Computed values

| Formula | Symmetry | System | expt. | Functional | Remark | Result |
|---|---|---|---|---|---|---|
| BaYAgSe3 | #63 | - | - | GAM | - | calculated minimum direct band gap 1.746 eV |
| LaPtIrGe2 | #119 | - | - | N12 | - | D(E) averaged from about 0.2 eV below to about 0.2 eV above E_F 0.645 states/eV per atom |
| B5P4Sb | #44 | - | - | DFT (PBEsol) | - | lowest ω_opt(Γ) (< 0 if imaginary) 140.3 1/cm |
| chalcopyrite zinc germanium dinitride | - | -1% isotropic strain within the (001) plane | - | r2SCAN meta-GGA | - | strain energy 1.852 meV/atom; mean biaxial stress (tension positive) -2.495 GPa |
| TaW3 | Immm | -2% biaxial strain in the (001) plane | - | DFT (PBEsol) | - | D(E) averaged from about 0.2 eV below to about 0.2 eV above E_F 0.378 states/eV per atom; average Fermi velocity 8.029 10⁵ m/s; strain energy 20.90 meV/atom; mean biaxial stress (tension positive) -10.93 GPa |
| ScTiNO2 | #24 | - | - | TM | - | formation energy from the elements -2.66 eV/atom |
| YPt3P | #99 | - | - | HSE06 hybrid DFT | - | D(E) averaged from about 0.2 eV below to about 0.2 eV above E_F 0.352 states/eV per atom |
| ZnCdO2 | #187 | - | - | HSE06 hybrid DFT | - | calculated band-gap energy 1.17 eV |
| VNi | #123 | - | - | HISS+SOC | - | calculated band-gap energy 0.00 eV |
| SbO2At | #63 | -1% isotropic strain within the (001) plane | - | r2SCAN+D3(BJ) | without LO-TO splitting | maximum zone-center phonon frequency (no LO-TO splitting) 752 1/cm |
| gallium orthovanadate (GaVO4) | #12 | - | - | HSE12 | - | isotropic aggregate V_S 3.694 km s⁻¹; elastic Debye temperature θ_D 549.1 K |
| Na2AuPO4 | #121 | - | - | DFT (PBEsol) | - | electron band mass 0.45 m₀ |
| Nb3Mo3PtAl | #25 | - | - | DFT (PBEsol) | - | D(E) averaged from about 0.2 eV below to about 0.2 eV above E_F 1.099 states/eV per atom; shear modulus (VRH average) 94.09 GPa; isotropic Young's modulus in the Voigt–Reuss–Hill (VRH) scheme 248.1 GPa; VRH Poisson's ratio 0.319; isotropic aggregate V_P 5.869 km s⁻¹; isotropic aggregate V_S 3.028 km s⁻¹ |
| zinc hexafluorostannate (ZnSnF6) | #148 | - | - | PET-OMat-S (machine-learned potential) | without LO-TO splitting | maximum zone-center phonon frequency (no LO-TO splitting) 582 1/cm |
| TiTaNb6 | #38 | - | - | SevenNet-0 (machine-learned potential) | - | shear modulus (VRH average) 8.68 GPa; isotropic Young's modulus in the Voigt–Reuss–Hill (VRH) scheme 25.60 GPa; VRH Poisson's ratio 0.474; isotropic aggregate V_P 4.461 km s⁻¹; isotropic aggregate V_S 0.982 km s⁻¹; elastic Debye temperature θ_D 127.2 K |
| rhodium aluminide (RhAl) | #131 | - | - | DFT (PBEsol) | - | D(E) averaged from about 0.2 eV below to about 0.2 eV above E_F 0.652 states/eV per atom |
| Sr2TeBr2 | #166 | - | - | rVV10 | - | V/N 36.9 A^3/atom |
| titanium (Ti) | #191 | +2.4% axial strain in the [1-100] direction | - | r2SCAN meta-GGA | - | strain averaged over the two transverse directions -0.557 % |
| La2Rh3Ge | #166 | - | - | DFT (PBEsol) | - | resistivity–mean free path product in the basal plane 16.65 10⁻¹⁶ Ω m²; c-axis resistivity scaling figure of merit (ρ_0λ) 10.28 10⁻¹⁶ Ω m²; VRH Poisson's ratio 0.378 |
| CaInVF6 | #149 | - | - | SevenNet-l3i5 (machine-learned potential) | - | lowest ω_opt(Γ) (< 0 if imaginary) 52.32 1/cm |
| AuGeAs2 | #12 | +1.5% isotropic strain within the (010) plane | - | r2SCAN meta-GGA | without LO-TO splitting | maximum zone-center phonon frequency (no LO-TO splitting) 259 1/cm |
| MgRh5 | #189 | - | - | HSE06 hybrid DFT | - | D(E) averaged from about 0.2 eV below to about 0.2 eV above E_F 0.594 states/eV per atom |
| Tl6AsPO8 | #143 | - | - | mTASK | - | calculated band-gap energy 4.56 eV |
| zirconium disilicide (ZrSi2) | #180 | - | ZrSi2 (Cmcm): volume 16.71 Å³/atom (diffraction) | r2SCAN meta-GGA | - | V/N 16.6 A^3/atom |
| V2AlO | P63/mmc | - | - | PBEsol+DMFT | - | max. long-lived d moment (PM state) 0.425 μB; largest instantaneous d-shell magnetic moment 1.873 μB; quasiparticle mass renormalization 1.628 |
| B2 PdCu | Pm-3m | - | - | HSE06 hybrid DFT | without LO-TO splitting | maximum zone-center phonon frequency (no LO-TO splitting) 208 1/cm |
| Ti5Nb | P6/mmm | - | - | HSE06 hybrid DFT | doubtful: the cell and its end members may not have kept one structure | mixing energy relative to Ti and Nb in the P6/mmm structure 30.68 meV/atom |
| P2OS2 | #36 | using the As2OS2 cell parameters | - | HISS | - | calculated band-gap energy 1.73 eV |
| Ca3Mg | #221 | - | - | r2SCAN meta-GGA | - | formation energy from the elements -0.01 eV/atom |
| Ca3Mg4Ag2La3 | Imm2 | - | - | PET-OMAD-S (machine-learned potential) | - | isotropic aggregate V_S 2.052 km s⁻¹; elastic Debye temperature θ_D 223.2 K |
| CuBiTe | Pmn21 | - | - | DFT-LDA | - | V/N 24.4 A^3/atom |
| LaTi2Ni | #123 | - | - | r2SCAN meta-GGA | - | calculated band-gap energy 0.00 eV |